DFT results

When Li₂PbGeSeS₃ (Cm, no. 8) is calculated with PET-OMat-S (machine-learned potential), the volume is 22 Å³/atom. When IrRh₂Si₂ (C2/m, no. 12) is calculated with PBEsol, the density of states within about 0.4 eV of the Fermi level is 0.246 states/eV per atom, the highest zone-centre vibration of the computed cell is 447.6 cm⁻¹ and the energy of mixing from Ir3Si2 and Rh3Si2 in the P-3m1 structure is 8.509 meV/atom. When Mg3Mn3Se4Te2 (P3m1) (+2% biaxial strain in the (0001) plane) is calculated with r2SCAN (remark: not the ground state), the lowest optical phonon at the zone centre (negative if imaginary) is 25.10 cm⁻¹. When Cu₂VTeS₃ (Cm, no. 8) (+1.5% biaxial strain in the (001) plane) is calculated with rVV10 (remark: without LO-TO splitting), the top optical phonon is 442 cm-1. When ordered Ta₀.₇₅Nb₀.₂₅W (Pmm2, no. 25) is calculated with r2SCAN+rVV10, the density of states within about 0.2 eV of the Fermi level is 0.864 states/eV per atom. When Ga₅AlAs₂Sb₄ (P3m1, no. 156) is calculated with HSE06 (remark: doubtful: it includes the strain energy of another functional's geometry), the energy of formation is -0.3 eV/atom. We ran PBEsol+U+SOC on Hg4SSe2Te (P-4m2) and found that its volume is 29 Å³/atom. We ran PBEsol on MgPtGa₃ (I4mm, no. 107) and found that its density of states within about 0.2 eV of the Fermi level is 0.334 states/eV per atom, its Drude plasma energy (mean over directions) is 6.329 eV, its Drude plasma energy (in the basal plane) is 7.029 eV, its Drude plasma energy (along c) is 4.622 eV, its resistivity times mean free path, ρλ (mean over directions) is 11.54 10⁻¹⁶ Ω m² and its resistivity times mean free path, ρλ (in the basal plane) is 9.588 10⁻¹⁶ Ω m². When CsBrI2 (R-3m) is calculated with PBEsol, the volume is 43 Å³/atom. When Zn₇Se₆Te (R3m, no. 160) is calculated with MACE-MPA-0 (machine-learned potential) (remark: without LO-TO splitting), the top optical phonon is 226 cm-1. When In₂GaAlSb₄ (R3m, no. 160) is calculated with r2SCAN (remark: without LO-TO splitting), the top optical phonon is 315 cm-1. When Cu₂GaAlS₄ (I4̄2m, no. 121) is calculated with r2SCAN, the lattice constant a is 5.249 Å, the lattice constant c is 10.70 Å, the density is 3.964 g/cm³ and the mean distance to the nearest neighbour is 2.282 Å. We ran PET-OMAD-S (machine-learned potential) on rock-salt potassium fluoride (-0.8% biaxial strain in the (111) plane) and found that its energy relative to the unstrained cell is 0.400 meV/atom and its mean in-plane stress, positive in tension is -0.433 GPa. When ferroelectric orthorhombic hafnium oxide (-1% biaxial strain in the (100) plane) is calculated with PBEsol, the volume is 11 Å³/atom. When unstrained HfO2 (P21/c) is measured, the volume is 11.53 Å³/atom (diffraction). We ran HSE06+D3(BJ) on Hf₃SSe₃Te₂ (P3m1, no. 156) and found that its energy of formation is -1.4 eV/atom. We ran HISS+SOC on CsLi₂Br₃ (P4̄m2, no. 115) and found that its theoretical band gap is 6.2 eV. We ran LDA+SOC on CrSnO₂ (P6₃/mmc, no. 194) and found that its net moment is 0.7 μB/atom. When Ge₃Si₁₁ (I4̄m2, no. 119) (on the lattice of Sn3Si11) is calculated with evGW0@PBEsol, the theoretical smallest direct gap is 1.099 eV. When Ga₆AlP₃As₄ (R3m, no. 160) is calculated with PBEsol, the transverse speed of sound in a polycrystal is 3.169 km/s and the elastic Debye temperature is 376.1 K. When GaBr (C2/m) (on the lattice of GaCl) is calculated with rVV10, the lowest optical phonon at the zone centre (negative if imaginary) is 12.31 cm⁻¹. When YScO2 (R-3m) (at 12 GPa) is calculated with SevenNet-0 (machine-learned potential), the volume is 15 Å³/atom. We ran MACE-MPA-0 (machine-learned potential) on PtAg₂Cu₄ (I4/mmm, no. 139) and found that its lowest optical phonon at the zone centre (negative if imaginary) is 34.34 cm⁻¹. When SrMgAgSn2 (I-4m2) is calculated with AM05, the density of states within about 0.2 eV of the Fermi level is 0.219 states/eV per atom, the shear modulus (Hill average) is 26.88 GPa, the Young's modulus (Hill average) is 68.62 GPa, the elastic constant C11 is 83.78 GPa, the elastic constant C12 is 30.21 GPa and the elastic constant C13 is 34.26 GPa. When MgCd₃SSe₃ (R3m, no. 160) (-1% biaxial strain in the (0001) plane) is calculated with PBEsol (remark: without LO-TO splitting), the top optical phonon is 306 cm-1. When Cs4TlICl4 (I4/m) is calculated with r2SCAN+SOC (remark: doubtful), the hole mass (harmonic mean over directions) is 0.612 m_e. We ran r2SCAN+rVV10 on TaNbNi (Fmmm, no. 69) and found that its volume is 15 Å³/atom. When Cd3HgS2Te2 (P3m1) (+1% uniaxial strain along [0001]) is calculated with MACE-MPA-0 (machine-learned potential), the lowest optical phonon at the zone centre (negative if imaginary) is 23.26 cm⁻¹. We ran PBE0 on PbSn₅S₆ (C2/m, no. 12) and found that its volume is 25 Å³/atom. When SnGe12Si3 (P3m1) (-3% biaxial strain in the (0001) plane) is calculated with HISS, the theoretical band gap is 0.3 eV. We ran HSE06 on Cu₂Fe₂Te₃S (C2, no. 5) (remark: not the ground state) and found that its theoretical band gap is 0.0 eV. We ran optB88-vdW on RbKAuAs (P21/m) (remark: doubtful) and found that its hole mass (harmonic mean over directions) is 1.697 m_e. When Sc3PdGa5 (P-62m) is calculated with PET-OMat-S (machine-learned potential), the lowest optical phonon at the zone centre (negative if imaginary) is 91.18 cm⁻¹.